Computed values

Compound  Symmetry  Case  experimental value  Functional  Remark  Result
tetragonal Ba₂K₅Sb₃  I4/mmm  -  -  GGA-PBEsol  -  enthalpy of formation -0.60 eV per atom
monoclinic Ag₂CuTeS₃I  Cm  -  -  GGA-PBE  -  average volume per atom 25.4 Å³ per atom
hexagonal NiCsCl₃  P6₃/mmc  -  optical gap = 3.51 eV (powder, diffuse reflectance)  HSE  -  calculated energy gap 4.12 eV
orthorhombic AlGa₂YN₄  Cmm2  -  -  MACE-MPA-0+D3(BJ) (machine-learned potential)  -  compression modulus 149 GPa
W2MoN3  P-62m  -  -  PET-MAD-S 1.6 (machine-learned potential)  without LO-TO splitting  highest phonon wavenumber at q = 0 (without LO–TO splitting) 571 cm^-1
monoclinic NbYO₄  P2₁  -  NbYO4 (C2/c): density = 5.52 g/cm³  GGA-PBEsol  -  a-axis lattice constant 5.163 Å; unit-cell parameter b 5.178 Å; lattice constant c 5.336 Å; ρ 5.780 g cm⁻³; average nearest-neighbor distance 2.015 Å; interaxial angle β in the conventional cell 98.06 °
tetragonal Rb₅H₄Cl  I4/mmm  (001) slab, 12.4 Å thick layer  -  PBE+D3(BJ)  -  IP 3.59 eV
rhombohedral Ir₂ReNbTi₄  R3̄m  neutral missing rhenium atom, 32-atom supercell, elemental reference states  -  DFT-LDA  -  defect formation enthalpy ΔH_f 1.96 eV
Cu2FeSnS4  Fmm2  Ag substituting for Cu, 1 in 8  -  GGA-PBEsol  -  a-axis lattice constant 7.641 Å; unit-cell parameter b 7.645 Å; lattice constant c 10.58 Å; doped-site bond distance d_avg, averaged over the 4 nearest neighbours 2.457 Å; relative change in mean atomic volume 1.692 %
orthorhombic ordered Si₀.₅Ge₀.₅  Imm2  (010) slab, hydrogen-terminated film, 12.9 Å thick  -  GGA-PBE  -  electron affinity (EA) 3.83 eV
fcc Al  -  (111) slab, 6.9 Å thick layer  Al (Fm-3m): mean surface energy = 1.08 J/m² (at the melting point)  rSCAN  -  surface energy γ 0.84 J/m²
InGaO3  R32  neutral Ga-on-In antisite, 40-atom cell, from the pure elements  -  SevenNet-0 (machine-learned potential)  -  defect formation enthalpy ΔH_f -0.65 eV
tetragonal Ni₂PdCo₂  I4mm  (110) slab, 7.1 Å thick layer  -  vdW-DF-cx  -  net spin moment 1.05 μ_B/atom
monoclinic Al₄Ni₃  C2/m  (001) slab, 18.6 Å thick layer  -  r²SCAN  doubtful: it includes the strain energy of another functional's geometry  surface energy γ 2.33 J/m²
orthorhombic Ti₂ZrN₃  Immm  (010) slab, 4.4 Å thick layer  -  GGA-PBE  doubtful: it includes the strain energy of another functional's geometry  surface energy γ 1.23 J/m²
rhombohedral AlInCTe  R3m  (112̄0) slab, 3.6 Å thick layer  -  GGA-PBE  -  electron affinity (EA) 4.12 eV
BiSbTe₃  -  nanosheet  -  GGA-PBE  -  IP 5.21 eV
C40 TaSi2  P6222  (0001) surface, 8.7 Å film  -  DFT-LDA  -  electronic DOS in a window of about ±0.2 eV centered on the Fermi energy 0.724 states/eV per atom
orthorhombic Al₂VSc  Pmmm  (110) slab, 4.6 Å thick layer  -  GGA-PBE  -  work function 4.02 eV
brookite TiO₂  Pbca  (010) slab, 4.6 Å thick layer  TiO2 (anatase, I41/amd): ionisation energy = 7.3 eV (valence band maximum relative to vacuum)  DFT-LDA  -  IP 8.42 eV
CdZnNb2O7  C2  -  -  GGA-PBE  -  compression modulus 77 GPa
alpha-MnTe  P6₃/mmc  neutral nitrogen in an interstitial position, supercell of 36 atoms  -  r²SCAN  -  electronic DOS in a window of about ±0.4 eV centered on the Fermi energy 0.145 states/eV per atom; near-E_F spin polarization -2.81 %; net magnetic moment of the simulation cell (spin only) 0.247 μB; max. atomic spin moment m_s 4.316 μB
trigonal TiAsCl  P3m1  nanosheet, number of layers: 3  -  HSEsol  -  calculated energy gap 0.45 eV
trigonal TiS₂  P3̄m1  nanosheet, number of layers: 2  -  PBE+D3(BJ)  -  average nearest-neighbor distance 2.413 Å; thickness excluding van der Waals radii 8.460 Å; mean interlayer spacing ⟨d⟩ 5.586 Å